formula & symmetry & case & theory & remark & result & experimental value \\
\hline
cubic NaLaHfZrO$_{6}$ & F-43m & cell parameters taken from NaLaHfTiO$_{6}$ & DFT (r2SCAN) & doubtful & electron effective mass m* 2.00 m0 & - \\
omeiite (OsAs$_{2}$) & - & - & DFT (PBE) & - & theoretical minimum direct band gap 0.894 eV & - \\
trigonal potassium palladium carbide (K$_{2}$PdC$_{2}$) & P-3m1 & -1.2% axial strain in the [0001] direction & hybrid DFT (HSE06) & - & theoretical bandgap 2.15 eV & K2PdC2 (P-3m1): optical gap 2.55 eV (at the absorption edge's inflection point, at an unstated temperature, by diffuse reflectance, on a powder) \\
Sn4SSeTe2 & C2/m & constrained to the Ge4SSeTe2 lattice & DFT (LDA) & - & mean nearest-neighbour (NN) spacing 2.756 Å; mean Sn-site bond distance (CN = 6) 2.824 Å & - \\
monoclinic TaW$_{3}$CN$_{3}$ & Cm & - & DFT (PBE) & - & average volume per atom 12.4 Å3/atom & - \\
trigonal ordered In$_{0.25}$Ga$_{0.75}$Se & P3m1 & - & PBE+D4 & - & theoretical minimum direct band gap 0.603 eV & - \\
trigonal titanium tantalum niobium carbide (TiTaNbC$_{3}$) & P-3m1 & P-3m1 ordering, 0% unlike pairs & PET-OMat-S (machine-learned potential) & - & ΔH$_{f}$ -0.70 eV atom⁻¹ & - \\
Ag3NbSe4 & Ima2 & - & DFT (r2SCAN) & - & electronic DOS in a window of about ±0.4 eV centered on the Fermi energy 0.291 states/eV per atom & - \\
tetragonal InBSb$_{2}$ & P-4m2 & - & DFT (PBE) & - & average volume per atom 26.5 Å3/atom & - \\
orthorhombic Pd-Au-Sn compound PdAuSn$_{8}$ & C222 & +0.8% axial strain in the [010] direction & DFT (PBEsol) & - & uniaxial stress (tension positive) 0.242 GPa & - \\
monoclinic ordered SnSe$_{1.25}$S$_{0.75}$ & Cm & +4.5% axial strain in the [001] direction & HSE06@PBE & - & theoretical bandgap 1.30 eV & - \\
orthorhombic scandium tantalate & Cmc2$_{1}$ & - & DFT (PBE) & - & theoretical minimum direct band gap 3.442 eV & - \\
trigonal Sc$_{2}$Ge$_{2}$Se$_{2}$S$_{3}$ & P3m1 & +0.5% equibiaxial strain in (0001) & DFT (LDA) & - & E$_{strained}$ − E$_{unstrained}$ 0.428 meV per atom; average in-plane normal stress (+ tensile, − compressive) 0.669 GPa & - \\
Zr2CN & P4/mmm & +3% uniaxial strain along [001] & DFT (PBE) & - & electronic DOS in a window of about ±0.2 eV centered on the Fermi energy 0.258 states/eV per atom; mean Fermi velocity ⟨v$_{F}$⟩ 7.930 10⁵ m/s; E$_{strained}$ − E$_{unstrained}$ 14.46 meV per atom; uniaxial stress (tension positive) 11.82 GPa & - \\
monoclinic zirconium silicate & P2/c & under 6 GPa pressure & PBE0@PBE & - & theoretical minimum direct band gap 6.574 eV & - \\
hexagonal indium gallium phosphide (InGa$_{2}$P$_{3}$) & P6$_{3}$mc & - & GFN1-xTB (tight binding) & - & average volume per atom 23.5 Å3/atom & - \\
monoclinic iridium platinum nickel silicide (IrPt$_{2}$NiSi$_{4}$) & Pm & +1.5% equibiaxial strain in (100) & DFT (LDA) & - & electronic DOS in a window of about ±0.2 eV centered on the Fermi energy 0.257 states/eV per atom; E$_{strained}$ − E$_{unstrained}$ 6.677 meV per atom; average in-plane normal stress (+ tensile, − compressive) 5.195 GPa & - \\
tetragonal barium indium niobate & P4/mmm & - & SevenNet-l3i5 (machine-learned potential) & without LO-TO splitting & highest phonon wavenumber at q = 0 (without LO–TO splitting) 712 cm^-1 & - \\
tetragonal ordered AlP$_{0.5}$Sb$_{0.5}$ & P-4m2 & [110], [001] shear strain component = +1.2% & DFT (PBEsol) & - & lowest optical phonon frequency at Γ (imaginary shown as negative) 90.44 cm^-1 & - \\
rhombohedral titanium molybdenum carbide (TiMoC$_{2}$) & R-3m & under 9 GPa pressure & SCAN & - & electronic DOS in a window of about ±0.2 eV centered on the Fermi energy 0.306 states/eV per atom; mean Fermi velocity ⟨v$_{F}$⟩ 5.608 10⁵ m/s & - \\
AlGa2N3 & Cc & -0.5% uniaxial strain along [100] & DFT (PBE) & - & electron effective mass m* 0.22 m0 & - \\
orthorhombic ordered Mg$_{0.75}$Zn$_{0.25}$O & Cmmm & - & SevenNet-l3i5+D3(BJ) (machine-learned potential) & - & average volume per atom 9.5 Å3/atom & - \\
tetragonal ordered MgSn$_{0.5}$Si$_{0.5}$N$_{2}$ & I-4 & +1.5% equibiaxial strain in (100) & MACE-MPA-0+D3(BJ) (machine-learned potential) & - & E$_{strained}$ − E$_{unstrained}$ 3.044 meV per atom; average in-plane normal stress (+ tensile, − compressive) 2.608 GPa & - \\
monoclinic Fe$_{2}$OTe & P2$_{1}$/m & - & DFT (PBE) & - & average volume per atom 17.5 Å3/atom & - \\
Li2VTe2 & P-4m2 & - & DFT (PBE) & - & unit-cell parameter a 4.521 Å; cell parameter along the c axis 6.545 Å; theoretical density 3.973 g/cc; mean nearest-neighbour (NN) spacing 2.765 Å & - \\
ScNbO4 & Cmmm & +3.6% shear strain between [100] and [001] & DFT (PBEsol) & - & hole eff. mass (directional harmonic avg.) 2.082 m0; E$_{strained}$ − E$_{unstrained}$ 6.043 meV per atom; τ 4.547 GPa & - \\
ZnS & P63mc & +1.6% biaxial strain in the (0001) plane & DFT (r2SCAN) & - & ε$_{⊥}$ (normal to the (0001) plane) -0.908 % & - \\
trigonal indium bismuth sulfide (InBiS$_{2}$) & P3m1 & - & rev-vdW-DF2 & - & unit-cell parameter a 4.623 Å; cell parameter along the c axis 7.947 Å; theoretical density 4.380 g/cc; mean nearest-neighbour (NN) spacing 2.689 Å; shortest center-to-vertex distance in the S coordination polyhedron 2.538 Å; maximum first-shell S–neighbour separation r$_{max}$ 2.748 Å & - \\
trigonal GeSi$_{5}$C$_{6}$ & P3m1 & cell parameters taken from SnSi$_{5}$C$_{6}$ & GFN1-xTB (tight binding) & - & electron effective mass m* 0.71 m0 & - \\
rhombohedral rhodium(III) oxide & R-3c & +1.5% equibiaxial strain in (10-10) & DFT (PBEsol) & - & electron effective mass m* 2.56 m0 & - \\
hexagonal ordered Mg$_{0.2}$Zn$_{0.8}$O & P6$_{3}$mc & - & mBJ & - & hole eff. mass (directional harmonic avg.) 1.467 m0 & - \\
monoclinic titanium orthosilicate & P2 & - & DFT (PBEsol) & - & average volume per atom 15.9 Å3/atom & - \\